At the DFT-PBEsol level, Co2HfZr2S8 (No. 12) (cell parameters taken from Mn2HfZr2S8) shows a magnetic moment per atom of 0.2 μ_B/atom.

At the optB88-vdW level, Mn3PtN (No. 115) shows a magnetic moment per atom of 0.0 μ_B/atom.

According to PBEsol+SOC, Li3ReH6 (No. 225) has a magnetic moment per atom of 0.2 μ_B/atom.

At the DFT-PBEsol level, TiW2MoCo8 (No. 156) shows a magnetic moment per atom of 0.1 μ_B/atom.

In experiments on CoPt (P4/mmm), the net moment is 1.2 μB/atom. At the OFR2 level, fct CoPt shows a magnetic moment per atom of 1.1 μ_B/atom.

At the mBEEF level, VIn4 (Im-3m) shows a magnetic moment per atom of 0.2 μ_B/atom.

According to DFT-r2SCAN, K2CrSe2 (No. 72) (remark: not the ground state) has a magnetic moment per atom of 0.8 μ_B/atom.

According to DFT-PBEsol, Ag3CoCu6Al2 (Cm) (on the lattice of Ru3CoCu6Al2) has a magnetic moment per atom of 0.1 μ_B/atom.

At the DFT-r2SCAN level, FeZn2 (No. 139) (two-up, one-down spin sequence) shows a magnetic moment per atom of 0.3 μ_B/atom.

According to DFT-HSE06, CdMnSSe (No. 25) has a magnetic moment per atom of 1.2 μ_B/atom.

According to PBEsol+SOC, Co3PtPdNi7 (No. 47) has a magnetic moment per atom of 0.8 μ_B/atom.

At the AM05 level, NiGaSn2O6 (R3) shows a magnetic moment per atom of 0.1 μ_B/atom.

At the DFT-r2SCAN level, H4MnAs3NS6 (No. 146) ((0001)-plane biaxial strain: +2.25%, cell clamped out of plane) shows a magnetic moment per atom of 0.3 μ_B/atom.

At the PBEsol+SOC level, Pu (No. 139) shows a magnetic moment per atom of 0.0 μ_B/atom.

According to DFT-r2SCAN, Na2MnSiSe4 (No. 81) (remark: doubtful: it relaxed to a cell whose proportions differ from the given one's by over 8%) has a magnetic moment per atom of 0.0 μ_B/atom.

According to MN15-L, TiHg (No. 129) has a magnetic moment per atom of 1.1 μ_B/atom.

According to MS-B86bl, TbCuC2 (No. 38) has a magnetic moment per atom of 1.5 μ_B/atom.

At the rMS-RPBEl level, CrAuSe4 (No. 10) (parallel spins) shows a magnetic moment per atom of 0.5 μ_B/atom.

According to MS-B86bl, KU2Te6 (No. 71) has a magnetic moment per atom of 0.4 μ_B/atom.

At the vdW-DF2 level, Hf2TiIrO8 (C2/m) (-4.5% biaxial strain in the (001) plane) shows a magnetic moment per atom of 0.1 μ_B/atom.

According to DFT-r2SCAN, Ti4Ir2Co4NiPtAl4 (No. 121) (+1% [001] uniaxial strain) has a magnetic moment per atom of 0.4 μ_B/atom.

According to DFT-r2SCAN, FeCo6Ga3 (No. 11) has a magnetic moment per atom of 1.1 μ_B/atom.

According to DFT-r2SCAN, MnGe2 (I4/mcm) has a magnetic moment per atom of 0.7 μ_B/atom.

At the DFT-PBEsol level, Fe4Co6MnPd5 (P-1) shows a magnetic moment per atom of 1.6 μ_B/atom.

Measurements on FeSi (phase not stated) find a saturation moment per atom of 0.1 μB (5 K, disordered alloy, per Fe atom, magnetisation measurements). At the DFT-PBEsol level, FeSi (P6/mmm) shows a magnetic moment per atom of 0.5 μ_B/atom.

Experimentally, CoPd3 (phase not stated) has a saturation moment per atom of 0.85 μB (extrapolated to 0 K and infinite field, magnetic induction). At the DFT (LDA) level, CoPd3 (No. 139) shows a magnetic moment per atom of 0.7 μ_B/atom.

At the DFT-PBEsol level, GdAgSe2 (No. 109) (at a pressure of 3 GPa) shows a magnetic moment per atom of 1.8 μ_B/atom.

When LaFeO3 (Pnma) is measured, the saturation moment per atom is 0.0088 μB (orthorhombic perovskite, single crystal, in a saturating field, weak ferromagnetic moment of canted antiferromagnet). At the DFT-HSE06 level, LaFeO3 (Pnma) shows a magnetic moment per atom of 1.0 μ_B/atom.

According to MVS, Pd3Co2In2 (C2/m) (+3% biaxial strain in the (100) plane) has a magnetic moment per atom of 0.6 μ_B/atom.

At the PBEsol+SOC level, C8H5NiS5 (P21) shows a magnetic moment per atom of 0.1 μ_B/atom.

At the DFT-PBEsol level, Mg2NiGaO6 (No. 146) shows a magnetic moment per atom of 0.1 μ_B/atom.

According to M11, 2H-CuCrO2 (+1.5% (0001) biaxial strain) has a magnetic moment per atom of 0.8 μ_B/atom.